We ran r2SCAN meta-GGA on Y2MgS3(001) (I4/mmm) (8.2 Å slab) and found that its vacuum work function is 2.00 eV.

When the (001) surface of Pt5Cu6Zn (Immm) (11.4 Å film) is calculated with HSE06 hybrid DFT (remark: doubtful: it includes the strain energy of another functional's geometry), the surface energy σ is 1.75 J/m2.

We ran DFT (PBEsol) on neutral interstitial nitrogen in NiPdGe (P4/nmm) (24-atom simulation cell) and found that its density of electronic states g(E) within roughly 0.4 eV on either side of the Fermi level is 0.424 states/eV per atom.

We ran TM on SnMgSr(001) (Pnma) (13.1 Å slab) (remark: doubtful: the gap is so narrow that the bands may be crossed or inverted) and found that its calculated smallest valence-to-conduction band gap at the same k-point is 0.139 eV.

When NiRb2Br5 (I4mm) is calculated with r2SCAN+rVV10, the max. atomic spin moment m_s is 0.914 μ_B.

When Cl substituting for O (site 3 of 3) in GeS2O8 (C2/m) (1 in 24) is calculated with r2SCAN+D3(BJ), the length of lattice vector a is 9.341 angstrom, the unit-cell parameter b is 7.233 angstrom, the c-axis lattice parameter is 4.547 angstrom, the mean distance between the dopant and the closest atom is 2.147 angstrom and the atomic volume change ΔΩ/Ω_0 is 9.832 %.

When Sn3AuPd4Ba2 (P-4m2) is calculated with HSE06 hybrid DFT, the ΔE_f is -0.77 eV atom⁻¹.

We ran r2SCAN meta-GGA on Cu3TlSe2(110) (C2/m) (11.1 Å slab) and found that its ionization potential is 4.48 eV.

When FeSO4F (C2/c) is calculated with LDA+U (remark: not the ground state), the max. atomic spin moment m_s is 4.198 μ_B. Measurements on it find an ordered moment of 4.32 μB (for Fe, 2 K, neutron powder diffraction).

When Hf substituting for La in BaLa2O4 (Fd-3m) (1 in 8) is calculated with HSE06 hybrid DFT, the calculated width of the largest electronic gap close to E_F is 4.503 eV and the calculated ε(lowest unoccupied) − ε(highest occupied) is 0.000 eV.

When TlNa4I5(010) (Immm) (13.2 Å slab) is calculated with HSE06 hybrid DFT, the calculated energy band gap is 4.21 eV.

We ran DFT (PBEsol) on Al2Cu4Zr3(100) (C2/m) (8.7 Å slab) and found that its surface energy σ is 1.80 J/m2.